DFT results

1. AgErTe2 [P-421m]: r2SCAN+rVV10 shifted to the HSE06 gap (remark: 4f levels left out) calculated absorption onset energy minus bandgap 0.54 eV, photon energy at which the direct absorption coefficient reaches 10 μm⁻¹ 2.57 eV, direct absorption coefficient at 589 nm 2.6 per μm, ideal solar cell efficiency for a 0.5 μm thick absorber with direct absorption only 18.8 %
2. Sm3Rh4Ge13 [Pm-3n]: r²SCAN Sm 5d projected DOS at the Fermi level (states/eV per Sm atom) 0.27, Rh 4d projected DOS at the Fermi level (states/eV per Rh atom) 0.19, Ge 4s projected DOS at the Fermi level (states/eV per Ge atom) 0.041, Ge 4p projected DOS at the Fermi level (states/eV per Ge atom) 0.23
3. Sn4Ir2Rh [C2/m]: r²SCAN colour parameter L* 76, CIELAB a* 0.00, colour coordinate b* 7, chroma C* 7
4. C2H6ClN5O4 [P-1]: r2SCAN+rVV10 V/N 9.4 Å³/atom; vs experiment: volume 9.80 Å³/atom (150 K, diffraction)